Calculations on In3AsP2 (Cmc2_1, No. 36) with DFT-PBEsol yield a formation energy per atom of -0.19 eV per atom.
With DFT-PBEsol, we obtain for a (001)-oriented slab of Mo (around 11 angstroms thick, outermost molybdenum swapped out for titanium) an average nearest-neighbor distance ⟨dNN⟩ of 2.675 Å, a vertical distance between the top and bottom atoms of 9.175 Å and a distance from a substituted site to the nearest host atom in the film of 2.649 Å.
Calculations on W6C5 (110) (C2/m, No. 12) (slab thickness = 8.7 Å) with DFT (r2SCAN) (remark: doubtful: it includes the strain energy of another functional's geometry) yield an E_surf of 2.23 J/m².
With DFT-PBEsol, we obtain for HfZr2N3 (10-10) (P-3m1, No. 164) (slab thickness = 8.3 Å) a DOS near EF (about ±0.2 eV) of 0.510 states/eV per atom.
Calculations on Al7InSb7As (Cm, No. 8) with DFT-PBEsol yield a calculated density of 4.395 g/cc, an average nearest-neighbor distance ⟨dNN⟩ of 2.615 Å, an a-axis lattice constant of 8.705 Å, a b-axis lattice constant of 17.39 Å, a c of 7.524 Å and a β (conventional cell) of 125.2 °.
With DFT-PBE, we obtain for YSc4N5 (100) (C2/m, No. 12) (slab thickness = 9.4 Å) an E_surf of 2.76 J/m².
With HSE06@PBE, we obtain for the (001) surface of Sr2PdO3 (Immm) (12.7 Å film) a computed electronic band gap of 2.03 eV.
Calculations on GeSnO4 (P2_1/c, No. 14) with SevenNet-0+D3(BJ) (machine-learned potential) yield an average volume per atom of 10.9 Å3/atom.
With DFT (r2SCAN), we obtain for palladium at the copper position (Pd(Cu)) in Cu2O (Pn-3m, No. 224) (1/32 substitution) a substitution energy E_sub of 0.48 eV.
Calculations on Cl substituting for O (6-fold site) in Sr2HfZrO6 (I4/m) (1 in 24) with DFT (r2SCAN) (remark: doubtful: it includes the strain energy of another functional's geometry) yield a substitution energy E_sub of 5.22 eV.
Calculations on a neutral titanium monovacancy (V(Ti)) in TiTaAl6 (P4/mmm, No. 123) (32-atom host supercell) with DFT-PBEsol yield a DOS near EF (about ±0.4 eV) of 0.312 states/eV per atom.
Calculations on Si2CGe (100) (Pmn2_1, No. 31) (slab thickness = 6.7 Å) with DFT-PBEsol yield an E_surf of 1.25 J/m².
With SevenNet-l3i5 (machine-learned potential), we obtain for Al an average volume per atom of 16.5 Å3/atom. Experiment gives Al (Fm-3m) a volume of 16.41 Å³/atom (diffraction).
With r2SCAN+D3(BJ), we obtain for a neutral selenium monovacancy (V(Se)) (next to 3 Mo) in TiMoS2Se2 (P3m1, No. 156) (24-atom host supercell) a DOS near EF (about ±0.4 eV) of 0.389 states/eV per atom.
Calculations on In6Ga4P6Sb3As (Pm, No. 6) with rSCAN (remark: doubtful: it includes the strain energy of another functional's geometry) yield a formation energy referenced to the Cm phases of In3Ga2P3As2 and In3Ga2P3Sb2 of -2.790 meV/atom.
Calculations on the (001) surface of NaZnF3 (Pnma) (10.8 Å film) with HSE06@PBE yield an E_vac − E_CBM of 3.06 eV.
With DFT-PBEsol, we obtain for the (10-10) surface of TaN (P-62m) (15.0 Å film) an E_surf of 3.70 J/m².
Calculations on platinum at the ruthenium position (Pt(Ru)) in RuCo3GeSi3 (R3, No. 146) (1/4 substitution) with DFT-PBE yield a substitution energy E_sub of 0.27 eV.
With DFT-PBE, we obtain for manganese at the scandium position (Mn(Sc)) in ScSbO4 (Cmmm, No. 65) (1/4 substitution) (remark: doubtful) a substitution energy E_sub of 4.97 eV.
With DFT-PBEsol, we obtain for IrCo2Pt (100) (I-4m2, No. 119) (slab thickness = 7.3 Å) an average nearest-neighbor distance ⟨dNN⟩ of 2.503 Å, an extent of the slab's atomic coordinates along the surface normal of 5.542 Å and a min. internuclear distance of 2.450 Å.
Calculations on CdMg2O3 (R3, No. 146) with DFT (r2SCAN) yield a formation energy per atom of -2.31 eV per atom.
With DFT-PBEsol, we obtain for C substituting for N in wurtzite InN (P63mc) (under -1.5% of biaxial strain in the (0001) plane, 5.56% C) an a-axis lattice constant of 3.478 Å, a c of 5.821 Å, an average distance from the dopant site to its 4 nearest neighbors of 2.150 Å and a change in average atomic volume of 0.486 %.
Calculations on Al2PSb (11-20) (R3m, No. 160) (slab thickness = 12.4 Å) with PBE+D3 yield an E_vac − E_CBM of 4.19 eV.
With DFT-PBEsol, we obtain for ScAu2 (100) (I4/mmm, No. 139) (slab thickness = 3.5 Å) a DOS near EF (about ±0.2 eV) of 0.808 states/eV per atom.